colquiriite AlCaF₆Li; r2SCAN+rVV10; volume: 11.4 A^3/atom; vs expt.: volume 11.63 Å³/atom (diffraction)
AlAu₂Mg (space group Fm3̄m, #225); DFT (r2SCAN); root-mean-square band velocity at E_F: 13.89 10⁵ m/s